Computed values

We ran SevenNet-l3i5 (machine-learned potential) on LiFe2SiP (I4mm) and found that its G_VRH is 57.38 GPa, its polycrystalline Young's modulus (Hill) is 153.0 GPa, its second-order elastic constant C11 is 229.3 GPa, its second-order elastic constant C12 is 109.0 GPa, its second-order elastic constant C13 is 121.7 GPa and its second-order elastic constant C33 is 214.6 GPa. When Ti2V2Pt (I4/mmm) is calculated with PBEsol, the resistivity ρ at 300 K is 36.1 uOhm cm. When As1 Cs1 Zn1 (P-6m2) is calculated with PET-OMat-S+D3(BJ) (machine-learned potential) (remark: without LO-TO splitting), the ω_max(Γ) is 228 cm^-1. We ran r2SCAN on Au3PSSe3 (Cm) and found that its lowest ω_opt(Γ) (< 0 if imaginary) is 26.40 cm^-1. When Ba1 Mg1 Se2 (Cmcm) is calculated with GW (G0W0@PBEsol), the theoretical E_g is 3.08 eV. When Ag2 Al1 Sr1 (R3m) is calculated with PBEsol, the second-order elastic constant C13 is 21.91 GPa, the second-order elastic constant C33 is 61.49 GPa, the second-order elastic constant C44 is 6.14 GPa, the intraband plasma frequency ω_p (isotropic average) is 5.711 eV, the ħω_p,ab is 6.757 eV and the intraband plasma frequency ω_p (E ∥ c) is 2.555 eV. We ran PBEsol on rock-salt ZrN (Fm-3m) (-3% uniaxial strain along [111]) and found that its average volume per atom is 11.6 Å3/atom. Experiment gives unstrained ZrN (Fm-3m) a volume of 11.99 Å³/atom (diffraction). When Ag1 Ba2 Cu3 O4 (C2/m) is calculated with HSE06, the mass per unit volume is 6.141 g/cc, the mean nearest-neighbor separation is 2.004 angstrom, the unit-cell parameter a is 11.56 angstrom, the lattice constant b is 5.703 angstrom, the c-axis lattice parameter is 5.934 angstrom and the β (conventional cell) is 118.3 degrees. We ran PET-OMat-S (machine-learned potential) on Ga2 Rh3 Sr1 (P6/mmm) and found that its lowest ω_opt(Γ) (< 0 if imaginary) is 56.14 cm^-1. When Ba2 O6 Pb1 Pt2 Sr1 (Cm) is calculated with MACE-MPA-0 (machine-learned potential), the G_VRH is 36.28 GPa, the polycrystalline Young's modulus (Hill) is 94.87 GPa, the frequency of the highest optical mode at Γ in the computed cell is 488.1 cm^-1, the energy relative to the composition-weighted average of BaSrPtO3 and BaPbPtO3 in their C2/m forms is 5.064 meV per atom, the Poisson's ratio (Voigt–Reuss–Hill average) is 0.307 and the longitudinal wave speed c_L in a polycrystal is 3.918 km/s. We ran HSE06 on Cu1 Ge1 Sr2 (Amm2) and found that its theoretical E_g is 0.00 eV. When magnesium oxide (MgO) (P3m1) (constrained to the ZnO lattice) is calculated with r²SCAN+D3(BJ), the theoretical E_g is 4.44 eV. In experiments on unstrained MgO (rock-salt, Fm-3m), the band gap is 7.8 eV (approximate). When Cu1 Li1 (Pm-3m) (constrained to the PdLi lattice) is calculated with BEEF-vdW, the density of states N(E) averaged over approximately E_F ± 0.2 eV is 0.297 states/eV per atom and the ⟨v_F⟩ is 9.249 10⁵ m/s. When FrLuTe2 (P63/mmc) is calculated with r2SCAN, the mass per unit volume is 6.920 g/cc, the mean nearest-neighbor separation is 3.265 angstrom, the unit-cell parameter a is 4.472 angstrom, the c-axis lattice parameter is 18.10 angstrom and the ⟨d_NN⟩ (Te site, 3-fold coordination) is 3.065 angstrom. We ran PET-OMat-S (machine-learned potential) on Ge1 Sn9 (R3m) and found that its E_form is 0.02 eV atom⁻¹. We ran HSE06 on Au1 Rb1 Te1 (P6_3/mmc) and found that its average volume per atom is 34.0 Å3/atom. In the lab, it shows a volume of 32.81 Å³/atom (diffraction). We ran HSE06 on Br4 Cl1 I1 La2 (Amm2) (P = 4 GPa) and found that its theoretical min. direct gap is 3.287 eV. When Ba1 Cu1 La1 Se3 (Cmcm) (constrained to the BaYCuSe3 lattice) is calculated with PET-MAD-S 1.6 (machine-learned potential) (remark: without LO-TO splitting), the ω_max(Γ) is 221 cm^-1. We ran PBEsol on C2 Nb4 Si1 Sn1 (P-6m2) and found that its average volume per atom is 14.6 Å3/atom. We ran LAK on Ag1 Ta2 (I4/mmm) and found that its E_form is 0.26 eV atom⁻¹. We ran HISS on Co1 La1 O6 Po1 (P312) (biaxially strained by +3% in the (0001) plane) and found that its theoretical E_g is 3.28 eV. When CrSi2 (P6422) is calculated with revTPSS, the theoretical E_g is 0.45 eV. When CrSi2 (P6422) is measured, the band gap is 0.35 eV (C40 hexagonal, indirect). We ran PBEsol on Br1 Li4 N1 (R-3m) and found that its low-frequency dielectric constant is 9.8. When geikielite (MgTiO3) (R-3) (-1.2% uniaxial strain along [1-100]) is calculated with DD-PBE0, the theoretical min. direct gap is 5.851 eV. In experiments on unstrained MgTiO3 (geikielite, R-3), the band gap is 3.7 eV. We ran EAM (force field) on Ag1 Ni7 (Fm-3m) (remark: without LO-TO splitting) and found that its ω_max(Γ) is 311 cm^-1. We ran HSE06 on Ca1 Ga1 Ge1 Pt2 (I4mm) and found that its density of states N(E) averaged over approximately E_F ± 0.2 eV is 0.442 states/eV per atom. We ran HSE06 on Au1 Bi1 Na1 Rb1 (Ama2) and found that its theoretical E_g is 1.08 eV. When Ba2 Hf1 S2 Se2 (I4/mmm) (biaxially strained by +1.2% in the (001) plane) is calculated with HSE06, the theoretical E_g is 1.43 eV. We ran r2SCAN on ScAlCO (R-3m) and found that its average volume per atom is 11.6 Å3/atom. As measured, it has a volume of 11.55 Å³/atom (293 K, diffraction). When Hg1 Mg2 S3 Te1 Zn1 (Cm) is calculated with PBEsol+U, the directionally averaged hole effective mass (harmonic mean) is 0.373 mₑ and the energy relative to the composition-weighted average of Mg2HgZnS4 and Mg2HgZnTe4 in their I-42m forms is 24.92 meV per atom. We ran BEEF-vdW on Ga3BP4 (R3m) (+1% uniaxial strain along [0001]) and found that its strain energy is 1.106 meV per atom and its uniaxial stress σ (positive in tension) is 1.904 GPa. When C5 Si3 Zr2 (I-4m2) (constrained to the Ti2Si3C5 lattice) is calculated with BEEF-vdW, the density of states N(E) averaged over approximately E_F ± 0.2 eV is 0.104 states/eV per atom.